First-principles data

compound; symmetry; case; theory; remark; result; expt.
ordered W₀.₅Mo₀.₅C; Pmm2, orthorhombic; uniaxially strained by -0.8% along [010]; GGA-PBEsol; -; "electronic density of states near the Fermi level (within about 0.2 eV) 0.184 states/eV per atom; mean Fermi velocity ⟨v_F⟩ 5.174 10⁵ m/s; strain energy E_s 1.358 meV atom⁻¹; axial stress under uniaxial loading (tensile positive) -4.971 GPa"; -
GeO₄Sn₂Zn; Imm2, orthorhombic; 3 GPa; HSE06@PBE; -; calculated energy band gap 1.57 eV; -
ordered Sn₀.₂₅Si₀.₇₅; R3m, rhombohedral; -; WC; doubtful: the gap is so narrow that the bands may be crossed or inverted; calculated energy band gap 0.07 eV; -
AsGaInSb; Pmm2, orthorhombic; biaxial ε_∥ = -1.2%, (100) plane; GGA-PBEsol; -; "maximum distance from In to its first-shell neighbors 2.765 Å; strain perpendicular to the (100) plane 0.846 %"; -
Al₆Cu₂NiRu₃; Cmmm, orthorhombic; -; r²SCAN; -; "cell length a 4.278 Å; unit-cell parameter b 12.83 Å; c 5.656 Å; D_calc 6.961 g cm⁻³; mean NN distance 2.540 Å; minimum first-shell distance around Ru 2.521 Å"; -
O₄SbSc; I4₁/amd, tetragonal; -; HSE; -; calculated energy band gap 3.80 eV; -
lithium tellurite; Cmm2, orthorhombic; -; r2SCAN+D3(BJ); -; hole effective mass m_h* harmonically averaged over directions 1.268 m0; -
Br₃Cl₃Cs₂Ge₂; P4̄m2, tetragonal; -; HSE06@PBE; -; calculated E_g^dir 0.975 eV; -
BaO₆SrZr₂; Amm2, orthorhombic; uniaxially strained by +1% along [001]; rigid-ion Morse (force field); doubtful; cell volume per atom 14.6 Å³/atom; -
Co₆FePt; P4/mmm, tetragonal; -; BLYP; -; "electronic density of states near the Fermi level (within about 0.2 eV) 1.165 states/eV per atom; spin polarization around the Fermi energy -62.24 %; largest local spin magnetic moment μ_spin 2.546 μB"; -
ordered Cd₀.₅Hg₀.₅Br₂; P4̄m2, tetragonal; -; r²SCAN; -; calculated E_g^dir 2.160 eV; -
CoPdSi₄; P4/mmm, tetragonal; biaxial ε_∥ = +1.5%, (001) plane; PET-OMAD-S (machine-learned potential); without LO-TO splitting; ω_max(Γ) 389 cm^-1; -
rhenium tetraboride; Immm, orthorhombic; -; GGA-PBE; -; electronic density of states near the Fermi level (within about 0.2 eV) 0.209 states/eV per atom; -
Ge₂O₈SrV₂; P3̄c1, trigonal; -; PBE+U; -; cell volume per atom 16.4 Å³/atom; -
AlAs₃Ga₂; I4̄m2, tetragonal; -; GFN1-xTB (tight binding); -; Θ_D (elastic) 290.4 K; -
CoNiSiTa; P4mm, tetragonal; -; DFT-LDA; -; "D_calc 11.25 g cm⁻³; mean NN distance 2.406 Å; cell length a 2.816 Å; c 6.080 Å; average of the 6 shortest interatomic distances from the Ta site 2.634 Å"; -
HfO₆Pb₂Ti; P4/mmm, tetragonal; 2 GPa; GGA-PBE; -; cell volume per atom 13.4 Å³/atom; -
Ba₆NaSc; P6̄m2, hexagonal; -; GGA-PBE; -; E_form 0.18 eV per atom; -
CoFe₃; Cmmm, orthorhombic; uniaxially strained by +1.6% along [100]; WC; -; "electronic density of states near the Fermi level (within about 0.2 eV) 0.943 states/eV per atom; mean Fermi velocity ⟨v_F⟩ 3.142 10⁵ m/s; spin polarization around the Fermi energy -2.99 %; largest local spin magnetic moment μ_spin 2.408 μB"; -
NbO₁₀Ta₂V; Pm, monoclinic; -; GLLB-SC; doubtful; CBM effective mass 2.68 m0; -
ordered Hf₀.₅Zr₀.₅O₂; Pc, monoclinic; -; GGA-PBEsol; -; E_form -3.61 eV per atom; -
indium(III) antimonide; -; -; B3LYP; -; calculated E_g^dir 0.273 eV; band gap = 0.16 eV
AuInSb₂; P3m1, trigonal; -; PW91; doubtful: it includes the strain energy of another functional's geometry; E_form 0.07 eV per atom; -
B₂InN₃; P6₃/mcm, hexagonal; -; rev-vdW-DF2; -; hole effective mass m_h* harmonically averaged over directions 1.073 m0; -
Bi₆LiSe₈; R3̄, rhombohedral; -; GFN1-xTB (tight binding); -; "Voigt–Reuss–Hill shear modulus 17.43 GPa; E_VRH 47.85 GPa; elastic stiffness c11 111.3 GPa; elastic stiffness c12 49.53 GPa; elastic stiffness c13 29.10 GPa; elastic stiffness c33 125.3 GPa"; -
ZrTiN2; R-3m; -0.8% biaxial strain in the (0001) plane; GGA-PBEsol; -; calculated energy band gap 0.00 eV; -
B₂NP; R3m, rhombohedral; biaxial ε_∥ = +1.5%, (0001) plane; optB88-vdW; -; calculated E_g^dir 1.560 eV; -
InSb₃Se₃Te₃; Cm, monoclinic; -; PBE+D3(BJ); -; cell volume per atom 29.2 Å³/atom; -
calcite lutetium borate; -; biaxial ε_∥ = -2%, (0001) plane; GGA-PBEsol; -; cell volume per atom 11.1 Å³/atom; unstrained LuBO3 (R-3c): volume = 11.31 Å³/atom (diffraction)
BaSb₂Si; P3m1, trigonal; -; SCAN; -; "electronic density of states near the Fermi level (within about 0.2 eV) 0.828 states/eV per atom; mean Fermi velocity ⟨v_F⟩ 3.591 10⁵ m/s"; -
Ba2ZrTiO6; P4/mmm; -; GGA-PBE; -; calculated energy band gap 2.29 eV; Ba2ZrTiO6 (alloy, Pm-3m): band gap = 3.3 eV (diffuse reflectance)
lutetium niobate; P4̄m2, tetragonal; -; revTPSS; -; hole effective mass m_h* harmonically averaged over directions 1.237 m0; -